Computed values

- CdMg3Se4 (I-42m): MACE-MPA-0 (machine-learned potential) enthalpy of formation -1.1 eV per atom
- RbLiH2Br2Cl2 (C2, #5), C2-ordered, unlike-pair fraction 22%: vdW-DF-C09 (remark: doubtful: it includes the strain energy of another functional's geometry) enthalpy of formation -1.4 eV per atom
- La2Cr2CSi2 (I4/mmm, #139): HSE06 enthalpy of formation -0.2 eV per atom
- MoPt3 (R-3m, #166): GGA-PBEsol enthalpy of formation -0.2 eV per atom
- Ru3Si2B2 (Cmmm, #65): r²SCAN+SOC enthalpy of formation -0.2 eV per atom
- Sr4Au3Sn (Pmm2): LDA (remark: doubtful: it includes the strain energy of another functional's geometry) enthalpy of formation -0.7 eV per atom
- Hf2TiWC4 (C2/m, #12): SevenNet-0 (machine-learned potential) enthalpy of formation -0.7 eV per atom
- TiBi (P63/mmc, #194), NiAs-type input structure: HSE06 (remark: doubtful: it includes the strain energy of another functional's geometry) enthalpy of formation -0.2 eV per atom
- CrHf2Pd (Fm-3m, #225): vdW-DF-C09 (remark: doubtful: it includes the strain energy of another functional's geometry) enthalpy of formation -0.2 eV per atom
- Sr2FeMoSe6 (Fm-3m, #225): LDA (remark: doubtful: it includes the strain energy of another functional's geometry) enthalpy of formation -0.7 eV per atom
- Ru2CoNiAl4 (P4/mmm, #123): HSE06 (remark: doubtful: it includes the strain energy of another functional's geometry) enthalpy of formation -0.7 eV per atom
- CdZn2S2Se (R3m, #160): PET-OMAD-S (machine-learned potential) enthalpy of formation -0.7 eV per atom
- In4NAsP2 (P3m1, #156): r²SCAN enthalpy of formation -0.2 eV per atom
- Sc2O3 (C2/m, #12): MACE-MPA-0+D3(BJ) (machine-learned potential) enthalpy of formation -3.7 eV per atom; vs lab value: Sc2O3 (Ia-3): formation enthalpy -1908 kJ/mol (298 K, Kubaschewski thermochemical tables)
- SrHgS2O8 (R-3, #148): r²SCAN+rVV10 (remark: doubtful: it includes the strain energy of another functional's geometry) enthalpy of formation -1.9 eV per atom
- YPd2Ge2 (P4/nmm): r²SCAN enthalpy of formation -0.8 eV per atom
- HfSn7B4N4 (Cm, #8): TPSS (remark: doubtful: it includes the strain energy of another functional's geometry) enthalpy of formation 0.2 eV per atom
- Sr3Bi2 (R-3c): LDA (remark: doubtful: it includes the strain energy of another functional's geometry) enthalpy of formation -0.9 eV per atom
- Cs2KInH4 (Cm, #8): r²SCAN enthalpy of formation -0.2 eV per atom
- Ni3GaVSe8 (R3m, #160): GGA-PBEsol enthalpy of formation -0.4 eV per atom
- W3CoNi4 (P4/mmm, #123): LDA (remark: doubtful: it includes the strain energy of another functional's geometry) enthalpy of formation 0.1 eV per atom
- Ba4Zr3Te10 (I4/mmm): r²SCAN+SOC (remark: doubtful: it includes the strain energy of another functional's geometry) enthalpy of formation -1.4 eV per atom
- CrMoB2 (Amm2, #38): LDA (remark: doubtful: it includes the strain energy of another functional's geometry) enthalpy of formation -0.5 eV per atom
- RhNi3Al4 (P4/mmm, #123): rev-vdW-DF2 enthalpy of formation -0.8 eV per atom
- Li8Si (I4/mmm, #139): WC (remark: doubtful: it includes the strain energy of another functional's geometry) enthalpy of formation -0.1 eV per atom
- Zr4RuNi (P4/mmm): PET-OMat-S (machine-learned potential) enthalpy of formation -0.3 eV per atom
- V6GaRh (Pm-3, #200): r²SCAN enthalpy of formation -0.3 eV per atom
- LaSe5 (Cmcm, #63): r²SCAN+D3(BJ) enthalpy of formation -0.8 eV per atom
- In4N2PSb (Cm): r²SCAN+rVV10 enthalpy of formation 0.2 eV per atom
- BaFeTeO6 (P312): LDA (remark: doubtful: it includes the strain energy of another functional's geometry) enthalpy of formation -2.0 eV per atom
- PbTa2O6 (P4/mmm, #123): HSE06 enthalpy of formation -2.6 eV per atom
- Lu3AlO6 (Cmc21, #36): MACE-MPA-0 (machine-learned potential) enthalpy of formation -3.7 eV per atom